Computed values

According to HSE06@PBE, orthorhombic InAl<sub>3</sub>Sb<sub>4</sub> [Amm2] (uniaxial ε_[001] = +2%, ε<sub>⊥</sub> = 0) has a calculated smallest direct gap of 1.166 eV.
According to MACE-MPA-0 (machine-learned potential), SnGe9 [Imm2] (remark: without LO-TO splitting) has a top optical phonon of 262 cm-1.
According to HSEsol, wurtzite MgTe [P63mc] has a calculated smallest direct gap of 3.170 eV. In the lab, MgTe (P63mc) shows a band gap of 3.49 eV (β, wurtzite, direct).
According to DFT-PBEsol, Pb3Ge5 [C222] has a volume of 23.4 Å³/atom.
According to DFT-r2SCAN, L10 iron palladium has a net moment of 1.74 μB/atom. Experiment gives Fe0.5Pd0.5 (alloy, Fm-3m) a saturation moment per atom of 1.586 μB.
According to PBE+D3, rhombohedral MgZn<sub>4</sub>S<sub>5</sub> [R3m] has a hole mass (harmonic mean over directions) of 0.500 m_e.
According to DFT-PBE, HfMoO5 [Pm] (-1.5% uniaxial strain along [100]) has a hole mass (harmonic mean over directions) of 2.095 m_e, an energy relative to the unstrained cell of 1.365 meV/atom and a uniaxial stress, positive in tension of -1.953 GPa.
According to DFT-PBEsol, monoclinic Hf<sub>2</sub>Zr<sub>3</sub>TiN<sub>6</sub> [Cm] ((001) plane strained biaxially by +1.5%) has a lattice constant a of 10.69 Å, a lattice constant b of 3.215 Å, a lattice constant c of 8.964 Å, a density of 9.162 g/cm³, a mean distance to the nearest neighbour of 2.216 Å and a shortest distance from N to its first shell of neighbours of 2.184 Å.
According to DFT-PBEsol, monoclinic WMo<sub>2</sub>Pt<sub>6</sub> [C2/m] (-0.8% [001] uniaxial strain) has a longest distance from Pt to its first shell of neighbours of 2.799 Å and a mean transverse strain of 0.211 %.
At the CHGNet 0.3.0 (machine-learned potential) level, trigonal Ba<sub>2</sub>TiVS<sub>6</sub> [P-3m1] shows a volume of 22.8 Å³/atom.
At the DFT-PBE level, hexagonal yttrium scandate (YScO<sub>3</sub>) [P6<sub>3</sub>/mmc] ((0001) plane strained biaxially by -1.5%) shows a lattice constant a of 3.528 Å, a lattice constant c of 12.56 Å, a density of 4.460 g/cm³, a mean distance to the nearest neighbour of 2.109 Å, a shortest distance from Y to its first shell of neighbours of 2.292 Å and a longest distance from Y to its first shell of neighbours of 2.292 Å. When unstrained YScO3 (perovskite, Pnma) is measured, the density is 4.931 g/cm³ (from unit-cell volume).
At the revPBE level, trigonal WMoSeTe<sub>3</sub> [P3m1] shows a calculated band gap of 0.64 eV.
According to HSE06@PBE, Mg2SnGeO6 [R3] has a calculated band gap of 5.16 eV.
According to DFT-r2SCAN, tetragonal Co<sub>2</sub>Pt<sub>3</sub>Si<sub>10</sub> [I4/mmm] (pressure: 6 GPa) has a lattice constant a of 3.813 Å, a lattice constant c of 28.87 Å, a density of 7.785 g/cm³, a mean distance to the nearest neighbour of 2.348 Å, a shortest distance from Si to its first shell of neighbours of 2.289 Å and a longest distance from Si to its first shell of neighbours of 2.696 Å.
According to PBE+D3(BJ), trigonal ZrPCl [P3m1] (remark: without LO-TO splitting) has a top optical phonon of 356 cm-1.
According to GLLB-SC, tetragonal InGa<sub>2</sub>P<sub>3</sub> [I-4m2] has a mean electron mass of 0.14 m_e.